Computed values

We ran r²SCAN on ilmenite-type NaNbO3 [R-3] and found that its electronic permittivity by r2SCAN is 3.75.

When HgIn4P4S [R3m] is calculated with r²SCAN, the electronic permittivity by r2SCAN is 9.57.

We ran r²SCAN on BaH(OH) [P4/nmm] and found that its electronic permittivity by r2SCAN is 3.51.

We ran r²SCAN on Ba2Hf7O16 [R-3] and found that its electronic permittivity by r2SCAN is 4.36.

We ran r²SCAN on half-Heusler YNiSb and found that its electronic permittivity by r2SCAN is 16.70.

When Cd2SnSe4 [I-4] is calculated with r²SCAN, the electronic permittivity by r2SCAN is 7.04.

We ran r²SCAN on TlIBr2 [R-3m] and found that its electronic permittivity by r2SCAN is 4.23.

We ran r²SCAN on Bi4Ti3O12 [Aea2] and found that its electronic permittivity by r2SCAN is 6.23.

When CaCuSeF [P4/nmm] is calculated with r²SCAN, the electronic permittivity by r2SCAN is 5.61.

We ran r²SCAN on RbCO [I4/mmm] and found that its electronic permittivity by r2SCAN is 2.67.

We ran r²SCAN on Cu2Ga2SeS3 [C2] and found that its electronic permittivity by r2SCAN is 7.87.

When Ag3PS4 [Pmn21] is calculated with r²SCAN, the electronic permittivity by r2SCAN is 6.42.

When MgO [Fm-3m] is calculated with r²SCAN, the electronic permittivity by r2SCAN is 3.00. In the lab, it shows an electronic permittivity of 2.95 (rocksalt, single crystal, 295 K, infrared reflectance).

When huntite-type YGa3(BO3)4 is calculated with r²SCAN, the electronic permittivity by r2SCAN is 3.33.

We ran r²SCAN on CaZr(AsO4)2 [I-4m2] and found that its electronic permittivity by r2SCAN is 3.63.

When zincblende CdTe is calculated with r²SCAN, the electronic permittivity by r2SCAN is 7.49. Measurements on it find an electronic permittivity of 7.13.

We ran r²SCAN on BaAg2SnS4 [I222] and found that its electronic permittivity by r2SCAN is 5.96.

When AgCdGaTe3 [Cm] is calculated with r²SCAN, the electronic permittivity by r2SCAN is 9.68.

When Sr3Ga2O6 [R-3] is calculated with r²SCAN, the electronic permittivity by r2SCAN is 3.21.

We ran r²SCAN on AgMg2GaTe4 [I-4] and found that its electronic permittivity by r2SCAN is 6.71.

When Ca4Al2Si2O11 [C2] is calculated with r²SCAN, the electronic permittivity by r2SCAN is 3.21.

We ran r²SCAN on fluorite CaF2 and found that its electronic permittivity by r2SCAN is 2.19. As measured, it has an electronic permittivity of 2.056 (at visible frequencies).

When Ca4GeN4 [C2/c] is calculated with r²SCAN, the electronic permittivity by r2SCAN is 5.38.

We ran r²SCAN on CaAgVO4 [Pnma] and found that its electronic permittivity by r2SCAN is 4.11.

When Zn2NI [Pnma] is calculated with r²SCAN, the electronic permittivity by r2SCAN is 5.97.

When Ca4Te3S [R3m] is calculated with r²SCAN, the electronic permittivity by r2SCAN is 3.90.

We ran r²SCAN on ordered Mg0.8Zn0.2O [C2/m] and found that its electronic permittivity by r2SCAN is 3.28.

We ran r²SCAN on InGa2P3 [Imm2] and found that its electronic permittivity by r2SCAN is 9.48.

When GaAl2Te3 [C2/m] is calculated with r²SCAN, the electronic permittivity by r2SCAN is 6.82.

We ran r²SCAN on AgZn2AlSe4 [I-4] and found that its electronic permittivity by r2SCAN is 6.35.

We ran r²SCAN on zinc-blende GaAs [F-43m] and found that its electronic permittivity by r2SCAN is 11.67. Experimentally, it has an electronic permittivity of 10.9 (used at 9-11 um).

When Li2HgSiO4 [I-42m] is calculated with r²SCAN, the electronic permittivity by r2SCAN is 3.68.